Calculated properties

When rock-salt SnTe (Fm-3m) is calculated with SevenNet-l3i5 (machine-learned potential), the ΔEf is -0.3 eV per atom. Experiment gives SnTe (Fm-3m) a formation enthalpy of -60.6 kJ/mol, or -0.314 eV per atom (give or take 0.043, at 298 K, by mass spectrometry of the vapour).
We ran GGA-PBEsol on the (110) surface of MgCuSn (F-43m) (6.5 Å film) (remark: doubtful) and found that its mean density of states in a window of roughly ±0.2 eV centred on EF is 0.418 states/eV per atom.
When the (11-20) surface of Al2AsSb (R3m) (12.7 Å film) is calculated with TPSS, the calculated E_gap is 0.8 eV.
When the (11-20) surface of HfMoN2 (P-6m2) (5.9 Å film) is calculated with vdW-DF-C09, the mean density of states in a window of roughly ±0.2 eV centred on EF is 0.904 states/eV per atom.
When Si_C⁰ (next to 1 Hf and 3 Si) in HfSiC₂ (P6₃mc) (32-atom simulation cell) is calculated with r²SCAN, the calculated largest eigenvalue gap in the neighborhood of the Fermi level is 0.909 eV and the calculated highest occupied to lowest unoccupied eigenvalue gap is 0.909 eV.
We ran LDA on h-GaTe (remark: doubtful) and found that its mean density of states in a window of roughly ±0.2 eV centred on EF is 0.016 states/eV per atom.
When Hf₃AlC (Cmcm) is calculated with PET-MAD-S 1.6 (machine-learned potential), the ΘD (elastic) is 358.8 K.
When Pb substituting for Mn in MnO2 (P42nm) (1 in 12) is calculated with GGA-PBE, the total magnetization of the cell is 2.998 μ_B and the max. atomic spin moment ms is 2.618 μ_B.